First-principles data

Q: What does r²SCAN+D4 give for bismuth(III) fluoride (BiF3) (Pnma)?
A: The volume is 13.6 Å³ per atom.
Experimentally, BiF3 (Fm-3m) has a volume of 12.09 Å³/atom (295 K, diffraction).

Task: estimate the r²SCAN+rVV10 result for hexagonal cadmium(II) selenide (gap: G0W0, wavelength: 589, thickness: 500).
Answer: calculated Kane energy of the transition across the least direct gap 6.68 eV

Q: What does r²SCAN give for KLuS2 (R-3m)?
A: The volume is 24.7 Å³ per atom.
In the lab, it shows a volume of 24.61 Å³/atom (301 K, diffraction).

Q: What does r²SCAN+rVV10 give for UPaO5 (Ima2)?
A: The volume is 13.9 Å³ per atom.

Q: What does r²SCANh give for RbNaHfO3 (Cmcm)?
A: The net moment is 0.00 μB per atom.

Task: estimate the r²SCAN+rVV10 result for CrAl2Se2S2 (C2/m).
Answer: volume 22.6 Å³ per atom

Q: What does GGA-PBE give for Ir2HfCa (Fm-3m)?
A: The density is 13.73 g/cm³, the energy above competing phases is 110 meV/atom, the cohesive energy is 6.31 eV/atom and the states at Fermi level is 0.33 per eV per atom.

Task: estimate the r²SCAN+U result for FeBiTlO3Cl (P4/nmm).
Answer: energy of formation -1.34 eV per atom

Task: estimate the r²SCAN+D4 result for PH2Cl (P21).
Answer: volume 17.0 Å³ per atom

Q: What does r²SCAN+U give for Cr2Cs3Cl7F2 (Cm)?
A: The volume is 27.8 Å³ per atom.

Q: What does r²SCAN give for CdHgO2 (C2/m)?
A: The density is 8.89 g/cm³, the energy above competing phases is -23 meV/atom and the cohesive energy is 2.66 eV/atom.

Q: What does r²SCAN give for PbPt2Ba (P63/mmc)?
A: The shear modulus is 19 GPa and the Young's modulus is 52 GPa.

Q: What does r²SCAN give for MnLi2Br4 (Cmmm)?
A: The largest atomic moment is 4.50 μB, the magnetisation is 0.00 T and the lead of parallel spins over the best other order is -2 meV per magnetic atom.

Task: estimate the HSE06 with spin-orbit coupling result for Cs2AgRhCl6 (Fm-3m).
Answer: excess of the least direct gap over the band gap with spin-orbit coupling in HSE06 0.00 eV

Q: What does optB86b-vdW give for tin hexaselenohypodiphosphate (Sn2P2Se6) (C2/m)?
A: The net moment is 0.00 μB per atom.

Task: estimate the r²SCAN result for lithium orthothiostannate (Li4SnS4) (P42/nmc).
Answer: density 2.43 g/cm³, energy above competing phases 18 meV/atom and cohesive energy 3.57 eV/atom
As measured, Li4SnS4 (orthorhombic, Pnma) has a density of 2.552 g/cm³ (X-ray density).